Ba4PbSn5O15 (space group P4/mmm), +4.5% shear strain between [100] and [001] by PET-OMat-S+D3(BJ) (machine-learned potential) => E(ε) − E(0) 7.924 meV/atom, τ 3.964 GPa
wurtzite CuI, +3% uniaxial strain along [0001], other dimensions held by GGA-PBE (remark: doubtful) => mean clamped-ion dielectric constant 6.154, directionally averaged long-wavelength refractive index 2.481 [experiment: unstrained CuI (F-43m): electronic permittivity = 4.84; unstrained CuI (cubic, F-43m): refractive index = 2.346 (at 589 nm)]
Ga2NP (space group P3m1), -0.5% biaxial strain in the (0001) plane by MACE-MPA-0 (machine-learned potential) => mean atomic volume 16.0 Å3/atom
ZrS2, sheet by HSE => VBM depth below vacuum 7.04 eV
LiAgO (space group F-43m) by GGA-PBEsol => E_form -0.68 eV/atom
Sc2Ge2Se2S3 (space group P3m1), +1% biaxial strain in the (0001) plane, other dimensions held by PBEsol0 => computed smallest valence-to-conduction band gap at the same k-point 1.944 eV
TaNbO5 (space group Pmc21) by rSCAN (remark: doubtful: it includes the strain energy of another functional's geometry) => E_form -2.92 eV/atom
Sn (space group Pm-3m), at 8 GPa by GGA-PBEsol => electronic DOS in a window of about ±0.2 eV centered on the Fermi energy 0.495 states/eV per atom, ⟨vF⟩ 13.97 10⁵ m/s
ScInN2 (space group P4/mmm), -0.5% uniaxial strain along [110] by r²SCAN => average electron effective mass 0.13 m_0
ZrMoRu2N2 (space group P4mm), at 8 GPa by LDA => mean atomic volume 11.9 Å3/atom
CuSn4 (space group Ccce) by PBE+SOC => electronic DOS in a window of about ±0.2 eV centered on the Fermi energy 0.429 states/eV per atom
cubic Rb2SiF6, +1% uniaxial strain along [001], other dimensions held by r²SCAN => average electron effective mass 0.54 m_0
Nb3WO8 (space group Immm), -1.5% uniaxial strain along [010] by GGA-PBEsol => unit cell dimension a 5.708 Å, unit cell dimension b 6.862 Å, lattice parameter c 6.978 Å, theoretical density 7.175 g/cm³, mean distance to the closest neighbouring atom 1.989 Å, shortest bond length from Nb to its first coordination sphere 1.975 Å
AgZn (space group P4/mmm) by GGA-PBEsol => electronic DOS in a window of about ±0.2 eV centered on the Fermi energy 0.242 states/eV per atom, ⟨vF⟩ 14.34 10⁵ m/s
Nb3TaCN2 (space group I4mm), at 6 GPa by AM05 => mean atomic volume 11.7 Å3/atom
rutile GeO2 by rigid-ion Morse (force field) => mean atomic volume 9.4 Å3/atom [experiment: volume = 9.22 Å³/atom (diffraction)]